First-principles data

formula, symmetry, case, method, remark, calculated bandgap energy [eV], experiment
nickel trifluoride, Pm-3m, -, r²SCAN+rVV10, -, 0.0, -
Au1 Ir1 Mn1 Pt1, Pmmm, -, PBEsol+DMFT, not the ground state, 0.0, -
Nb1 Ni1 Rh1, I4mm, constrained to the NbRhAu lattice, OFR2, -, 0.0, -
Al1 Cd1 S1 Sb1, R3m, -, PBEsol+D3(BJ), -, 0.2, -
As4 Se5, P2_1/m, -, LDA, -, 0.6, -
C3 Ge2 Zr1, Imm2, constrained to the ZrSi2C3 lattice, PBE0-1/3, -, 2.6, -
CuPt-ordered In2SbAs, -, -, PBEsol+D3, -, 0.0, "InAs0.50Sb0.50 (alloy, zinc blende, F-43m): band gap 0.11 eV (film, 5 K, magneto-infrared transmission)"
Ba1 K2 Mo1 O8 W1, R3m, -, PBEsol, -, 4.6, -
Pt1 S4 Se2 V2, C2/m, -, rVV10, -, 0.0, -
As3 Sc1 Se4 Te2, Cm, -, LDA, -, 0.2, -
Pb2 S1 Se2 Sn1, P-3m1, "ε_biax = +2% in the (10-10) plane, all other strains zero", optB86b-vdW, doubtful: the gap is so narrow that the bands may be crossed or inverted, 0.0, -
Al1 As3 Ga1 Y1, C222_1, constrained to the InGaAlAs3 lattice, r2SCAN, -, 1.3, -
NiY2SiO6, R-3, -, LDA, -, 1.1, -
Ir1 Rh2 V1, P4/mmm, -, PBEsol+SOC, -, 0.0, -
Ba3 O2 P2 Se6, P-3m1, under biaxial strain of -0.75% in the (0001) plane, HSE06, -, 1.9, -
In3 Pb1 Sb3 Sn2, R3, -, HSE06, -, 0.0, -